First-principles data

## Fe9Ge in #12, under 5 GPa
r²SCAN results
maximum first-shell Fe–neighbour separation r_max: 2.944 angstrom
volume strain ε_V: -2.667 %

## Sc2ZnGeN4 in #82, biaxially strained by +0.8% in the (110) plane
HSE06 results
computed bandgap energy: 4.0 eV

## Li2GaAlSe2S2 in C2
MACE-MPA-0 (machine-learned potential) results
formation energy per atom: -1.1 eV atom⁻¹

## AlGe2Sb in I-42d, +0.8% biaxial strain in the (001) plane
HSE06 results
remark: without LO-TO splitting
highest optical phonon frequency at Γ: 366 cm-1

## AlBP2 in #160, under 3 GPa
r²SCAN results
mean atomic volume: 16 A^3/atom

## Ba2AlO3Br in P4/nmm
HSE06 results
electron band mass: 0.50 m0

## rock-salt SrSe in #225, biaxially strained by -3.6% in the (001) plane
r²SCAN+D3(BJ) results
total energy per atom referenced to zero strain: 37.20 meV/atom
average in-plane stress (tensile positive): -5.652 GPa

## NaCdBi in F-43m
PBEsol results
polycrystalline longitudinal elastic wave velocity v_l: 2.795 km s⁻¹
polycrystalline shear wave velocity: 1.479 km s⁻¹
θ_D from the mean sound velocity: 159.7 K

## TaSb2 in #139
HSE06 results
computed bandgap energy: 0.0 eV
experiment: TaSb2 (C2/m): band gap 0 eV (a metal, no gap)

## Co2HfSi2 in I4/mmm, +1.5% biaxial strain in the (100) plane, other dimensions held
PBEsol results
remark: without LO-TO splitting
highest optical phonon frequency at Γ: 502 cm-1

## Rb2MgI4 in #139
LAK results
computed bandgap energy: 3.2 eV

## baddeleyite-type TiO2 in #14, biaxially strained by -1.5% in the (001) plane
r²SCAN results
remark: without LO-TO splitting
highest optical phonon frequency at Γ: 822 cm-1
experiment: unstrained TiO2 (rutile, P42/mnm): highest zone-centre phonon 24.78 THz (B2g mode, Raman scattering)

## ordered Ba0.5Ca0.5F in #166, [11-20] axis strained uniaxially by +1.6%
r²SCAN results
mean atomic volume: 26 A^3/atom

## Ca2GaSi3 in #25
HSE06 results
formation energy per atom: -0.4 eV atom⁻¹

## Cd2ZnSeTe2 in I-4m2
HISS results
electron band mass: 0.12 m0

## SrAg2GeP in #107
LDA (VWN) results
computed bandgap energy: 0.0 eV